Calculated properties

Calculations on the (311) face of fcc Mg (6.8 Å film) with WC yield a calculated band gap of 0.00 eV. Experimentally, bulk Mg (P63/mmc) has a band gap of 0 eV (a metal, no gap). With PBE+D3(BJ), we obtain for a sheet of NbSSe (space group P63mc) (1 layer) a DOS within ~0.2 eV of E_F of 0.904 states/eV per atom. With DFT-LDA, we obtain for a P_S center in ZrSSe (space group C2/m, monoclinic) (1 in 12) a calculated HOMO-LUMO gap of 0.000 eV. With r²SCAN, we obtain for a Ge_Al center in GaAlO3 (space group R3c, rhombohedral) (1 in 8) a ΔE_sub of 6.84 eV. Calculations on a sheet of MoSTe (space group R3m, rhombohedral) (2 layers) with DFT-LDA (remark: doubtful) yield an electron work function of 5.84 eV. Calculations on HfSnO4 (space group Cmmm, orthorhombic) with DFT-LDA yield an average volume per atom of 12.0 Å³/atom. Calculations on CaNi2Si2 (space group I4/mmm, tetragonal) with PET-OMat-S (machine-learned potential) yield a formation energy of -0.65 eV per atom. Calculations on the (10-10) face of WZ AlAs (7.0 Å film) with GGA-PBE yield an EA of 3.77 eV. As measured, AlAs (zincblende, F-43m) has an electron affinity of 3.51 eV (298 K). Calculations on SnGe5Si10 (space group P1, triclinic) with AM05 yield a harmonic average of the effective mass of holes over crystal directions of 0.157 m_e and an excess enthalpy over a mechanical mixture of Cm Sn3Si5 and Cm Ge3Si5 of 11.01 meV/atom. Calculations on the (11-20) face of Ag2Cu2Al (space group R3m, rhombohedral) (7.0 Å film) with GGA-PBEsol yield a mean nearest-neighbor separation of 2.530 angstrom, a vertical distance between the film's topmost and bottommost nuclei of 5.841 angstrom and a minimum interatomic distance of 2.381 angstrom. Calculations on a Mg_Na center in NaCuO2 (space group C2/m, monoclinic) (1 in 12) with GGA-PBE yield a unit-cell parameter a of 6.574 angstrom, a length of lattice vector b of 2.781 angstrom, a cell length c of 6.040 angstrom, a mean distance between the dopant and its 6 nearest neighbours of 2.194 angstrom and a change in average atomic volume of -2.123 %. Calculations on a sheet of MnPtSeS3 with DFT-LDA yield a net magnetization of 0.50 Bohr magnetons per atom. Calculations on V substituting for Hf in HfGeO4 (space group Pmn21) (1 in 4) with B3LYP yield a calculated HOMO-LUMO gap of 2.977 eV, a total magnetization of the cell of 1 μ_B and a maximum local spin moment of 0.958 μ_B. Calculations on the (010) surface of CaBAs (space group C2/m) (3.6 Å film) with r²SCAN (remark: doubtful) yield a DOS within ~0.2 eV of E_F of 0.902 states/eV per atom. Calculations on NbWSi4 (space group Cmmm, orthorhombic) with GGA-PBEsol yield an elastic Debye temperature θ_D of 634.2 K. Calculations on Pb6SeSTe4 (space group Cmmm, orthorhombic) with GGA-PBE (remark: doubtful: it includes the strain energy of another functional's geometry) yield a formation energy of -0.41 eV per atom. Calculations on Pb substituting for Bi in LiBiSn2O6 (space group R3) (1 in 4) with GGA-PBE yield a total magnetization of the cell of 0.999 μ_B and a maximum local spin moment of 0.200 μ_B. Calculations on YLuO3 (space group P-3m1, trigonal) with GGA-PBEsol yield a unit-cell parameter a of 3.584 angstrom and a cell length c of 11.42 angstrom. Calculations on La substituting for Mn in MnZnO3 (space group R32) (1 in 8) with DFT-LDA yield a total magnetization of the cell of 4 μ_B and a maximum local spin moment of 2.732 μ_B. Calculations on a Ti_Hf center in HfNbN2 (space group P3m1, trigonal) (1 in 9) with PET-OMat-S (machine-learned potential) yield a ΔE_sub of 0.03 eV. With GGA-PBE, we obtain for the (11-20) face of ferroelectric LiTaO3 (space group R3c, rhombohedral) (5.2 Å film) a VBM depth below vacuum of 6.31 eV. Calculations on a V_O^{0} center (site 6 of 8) in SnSi2GeO8 (space group P1, triclinic) (24-atom cell, from the pure elements) with r²SCAN yield a formation energy E_f of 4.19 eV. Calculations on a sheet of Mo4Se5STe2 with Stillinger-Weber (force field) yield a mixing energy relative to isostructural Mo2S3Te and Mo2Se3Te sheets of 2.180 meV/atom. Calculations on VHf2NbC4 (space group Pmmm, orthorhombic) with DFT-LDA yield a DOS within ~0.4 eV of E_F of 0.390 states/eV per atom.